BiIn2Sb3Te9 (Cm) | rVV10 | ΔE_f -0.2 eV per atom
TiCuAgF8 (P3m1) | mBEEF | ΔE_f -2.4 eV per atom
Al2S3 (C2/m) | r2SCAN | ΔE_f -1.2 eV per atom; vs measured: Al2S3 (P61): formation enthalpy -172.9 kcal/mol, or -1.5 eV/atom (298 K, combustion microbomb calorimetry)
Cu2Ga4P2SeS3 (C2) | r2SCAN+D3(BJ)-ATM | ΔE_f -0.6 eV per atom
HfTi3C2N2 (P4mm) | PBEsol | ΔE_f -1.4 eV per atom
ilmenite-type LiNbO3 (R-3) | SevenNet-0 (machine-learned potential) | ΔE_f -2.5 eV per atom; vs measured: LiNbO3 (hexagonal, R3c): formation enthalpy -1365.2 kJ/mol (298 K)
Zr3Co3ZnHg2 (Amm2) | PBEsol | ΔE_f -0.3 eV per atom
Fe2Ni3 (C2/m) | r2SCAN | ΔE_f -0.1 eV per atom
MgLa6Sn (P4/mmm) | PBEsol | ΔE_f -0.3 eV per atom
CrB-type nickel monoboride | PBEsol | ΔE_f -0.3 eV per atom; vs measured: formation enthalpy -46 kJ/mol (quoted from thermochemical reference data)
Fe16IrAu (C2/m) | r2SCAN (remark: doubtful: it includes the strain energy of another functional's geometry) | ΔE_f 0.0 eV per atom
Lu2Ni2Sn (P4/mbm) | PBEsol | ΔE_f -0.6 eV per atom
InAl4P3Sb2 (R3m) | WC (remark: doubtful: it includes the strain energy of another functional's geometry) | ΔE_f -0.3 eV per atom
Pd4Ge (Cmmm) | PBEsol | ΔE_f -0.3 eV per atom
Mg2Y4MnCrB2 (I4/mmm) | HSE06 | ΔE_f -0.1 eV per atom
MoCu3RuNi3 (Pmm2) | vdW-DF2 | ΔE_f 0.2 eV per atom
Zr2V2Cu3AgGa8 (Fmm2) | r2SCAN | ΔE_f -0.2 eV per atom
Ba7SrPd2Au6 (Fmm2) | r2SCAN | ΔE_f -0.7 eV per atom
UFe2CSi (Cmcm) | LDA (remark: doubtful: it includes the strain energy of another functional's geometry) | ΔE_f -0.4 eV per atom
cubic spinel zinc germanate (Fd-3m) | PBEsol | ΔE_f -1.6 eV per atom
Co7Cu3 (P3m1) | HSE06 (remark: doubtful: the cell isn't fully relaxed) | ΔE_f 0.0 eV per atom
Ag4TeSe3S2 (Cm) | r2SCAN | ΔE_f 0.0 eV per atom
Ti5WZn2 (I4/mmm) | r2SCAN | ΔE_f -0.1 eV per atom
LaIrRhO6 (P312) | HSE06 (remark: not the ground state; doubtful: it includes the strain energy of another functional's geometry) | ΔE_f -1.6 eV per atom